Within LC-ωPBE, CdSmCsSe3 [Cmcm] (at the r2SCAN+rVV10 geometry) (remark: 4f levels left out) is found to have a computed smallest direct gap of 7.68 eV. Experiment gives it a band gap of 2.45 eV (single crystal, (001) face).
LuCo3 [R-3m] was studied in r²SCAN0, where its volume per atom equals 15 A^3/atom.
Within PBE+D3, palladium cobaltate delafossite is found to have a K0 of 215 GPa. Experimentally, it has a bulk modulus of 224 GPa (delafossite, 3rd-order Birch-Murnaghan fit, high-pressure XRD).
Within vdW-DF3-opt2, fangite (Tl3AsS4) is found to have a volume per atom of 27 A^3/atom. As measured, it has a volume of 27.39 Å³/atom (diffraction).
Within B3LYP, Na2Ti3O7 [P21/m] is found to have a computed smallest direct gap of 5.05 eV. When it is measured, the optical gap is 3.7 eV (pristine, undoped, UV-vis diffuse reflectance).
haydeeite (Cu3MgO6H6Cl2) was studied in PBEsol, where its volume per atom equals 11 A^3/atom. Experimentally, it has a volume of 10.88 Å³/atom (293 K, diffraction).
Os2KO6 [Fd-3m] was studied in SCAN, where its Os spin magnetic moment ms equals 0.60 Bohr magnetons.
ferberite (iron tungstate) was studied in PBE, where its Fe spin magnetic moment ms equals 3.31 Bohr magnetons. Experimentally, it has an ordered moment of 4.75 μB (for Fe, 30 K, neutron powder diffraction).
Within r2SCAN, ottemannite tin sesquisulfide is found to have a volume per atom of 25 A^3/atom. Measurements on it find a volume of 23.28 Å³/atom (diffraction).
half-Heusler TiNiSn [F-43m] was studied in LDA, where its aggregate shear modulus equals 78.1 GPa, its polycrystalline elastic modulus E equals 200 GPa, its isotropic Poisson ratio ν equals 0.278, its second-order elastic constant C11 equals 263 GPa, its second-order elastic constant C12 equals 93.4 GPa and its second-order elastic constant C13 equals 93.4 GPa. Measurements on it find a shear modulus of 67.5 GPa (half-Heusler, isotropic polycrystal, printed as c44, RUS), a Young's modulus of 171.6 GPa (half-Heusler, polycrystal, hot-pressed, RUS) and a Poisson's ratio of 0.271 (half-Heusler, polycrystal, RUS).
Within r²SCAN+D3, D8₈ Mn5Si3 is found to have a length of lattice vector a of 6.926 Å and a c-axis length of 4.795 Å. In experiments on it, a = 6.912, c = 4.81 Å (hexagonal).
Within PBEsol, SnP2S6 [R3] is found to have a volume per atom of 23 A^3/atom.